Simulation summary

compound & space group & case & experimental value & theory & remark & result \\
\hline
hexagonal Hf$_{3}$Co$_{2}$In$_{3}$ & P$\bar{6}$2m & - & - & r2SCAN meta-GGA & - & volume 18.6 Å³/atom \\
monoclinic Gd$_{8}$Nb$_{7}$VO$_{32}$ & C2 & - & - & r2SCAN meta-GGA & - & volume 12.7 Å³/atom \\
(211)-oriented orthorhombic Sn$_{15}$GeO$_{32}$ surface & Fmmm & - & - & r2SCAN meta-GGA & - & surface energy 1.71 J/m2 \\
antiperovskite Nd$_{3}$SnN & Pm$\bar{3}$m & - & - & r2SCAN meta-GGA & - & formation energy -1.10 eV/atom \\
tetragonal RhPt$_{2}$ & I4/mmm & - & - & r2SCAN meta-GGA & - & largest atomic moment 1.17 μB; magnetisation 0.52 T; size of the spin polarisation at Fermi level 11 %; lead of parallel spins over the best other order 11 meV per magnetic atom \\
orthorhombic BaCO$_{3}$ & Pnma & gap: HSE06 & - & the Bethe-Salpeter equation (on r²SCAN's bands) & - & binding energy of the lowest singlet exciton by the Bethe-Salpeter equation 2.005 eV; height of the first bright exciton above the lowest singlet 1468 meV; separation of the lowest singlet from the first that isn't dark 1301 meV; total oscillator strength of the first bright exciton 0.42 per nm³; best-polarised oscillator strength of the first bright exciton 1.3 per nm³; height of the lowest singlet exciton above the lowest triplet 248.5 meV \\
Hf3Te4 & P63/m & - & - & r2SCAN meta-GGA & - & volume 29.2 Å³/atom \\
monoclinic Pb$_{2}$Pa$_{2}$O$_{7}$ & Cc & - & - & r2SCAN meta-GGA & - & density 8.55 g/cm³; energy above competing phases 62 meV/atom; cohesive energy 6.36 eV/atom \\
orthorhombic Tm$_{3}$S$_{4}$ & Cmmm & - & - & r2SCAN meta-GGA & 4f levels left out & calculated band gap 0.00 eV \\
BaAl(BO3)F2 & P-62c & - & optical gap 7.52 eV (UV absorption edge) & HSE06 hybrid DFT & - & calculated least direct gap 8.40 eV; calculated band gap with spin-orbit coupling 8.29 eV \\
BaSeO4 & Pnma & - & - & HSE06 hybrid DFT & - & calculated band gap 6.16 eV \\
triclinic Sr$_{24}$W$_{7}$MoO$_{48}$ & P$\bar{1}$ & - & - & r²SCANh & - & formation energy -2.96 eV/atom \\
(021)-oriented orthorhombic ThNi$_{5}$Si$_{3}$ surface & Cmcm & no spin & - & r2SCAN meta-GGA & - & work function 3.96 eV \\
tetragonal Mg$_{4}$CdTl$_{3}$ & P4/mmm & - & - & r2SCAN meta-GGA & - & volume 23.2 Å³/atom \\
tetragonal HfSiTe & P4/nmm & - & - & r²SCAN+D4 & - & bulk modulus 49 GPa \\
CaZnSi2As4 & I-4 & - & - & r2SCAN meta-GGA & - & magnetic moment 0.00 μB/atom \\
rhombohedral Sr$_{2}$Mg$_{16}$Ga & R3m & $\mathrm{H_{i}}$ & - & r2SCAN meta-GGA & - & binding energy of one added H atom 0.14 eV; volume that one added H atom takes up -0.2 Å³; change of the cell's net moment with one H atom added 0.00 μB \\
Fe3GaAl2 & Pmmm & - & - & r2SCAN meta-GGA & - & largest atomic moment 2.30 μB; magnetisation 0.00 T; size of the spin polarisation at Fermi level 0.00 % \\
tetragonal CdZnTe$_{2}$ & I$\bar{4}$2d & - & - & G0W0 with spin-orbit coupling & - & calculated band gap 1.79 eV \\
(102)-oriented tetragonal AgZn$_{2}$GaSe$_{4}$ surface & I$\bar{4}$2m & - & - & r2SCAN meta-GGA & on (102), C next to Ga, H to Se & barrier to splitting adsorbed CH4 in r2SCAN 1.76 eV; barrier to splitting gaseous CH4 in r2SCAN 1.663 eV; energy of CH4's fragments side by side in r2SCAN 0.49 eV; transition-state energy for splitting CH4 in r2SCAN 1.66 eV \\
(11$\bar{2}$3)-oriented rhombohedral Zr$_{3}$N surface & R$\bar{3}$c & - & - & r2SCAN meta-GGA & on (11−23), with the saddle 1.00 eV below the gas & barrier to splitting gaseous H2O in r2SCAN 0.00 eV \\
orthorhombic SrCu$_{2}$GeSe$_{4}$ & Ama2 & - & - & HSE06 hybrid DFT & - & formation energy -0.84 eV/atom \\
monoclinic Ta$_{2}$Te$_{3}$ & C2/m & - & - & r²SCAN+rVV10 & - & shear modulus 26 GPa; Young's modulus 65 GPa \\
monoclinic YB$_{3}$O$_{6}$ & C2/c & - & - & r²SCAN+rVV10 & - & formation energy -3.01 eV/atom \\